Simulation summary

## Al1 Ga1 In2 S6 (space group R3)
PET-MAD-S 1.6+D3(BJ) (machine-learned potential) results
mean atomic volume: 19.7 Å3/atom

## NbSe$_{2}$ (space group P6$_{3}$/mmc, #194), atomically thin sheet, thickness of 3 layers
LDA results
workfunction: 5.83 eV
observed: NbSe2 (P63/mmc): work function 5.9 eV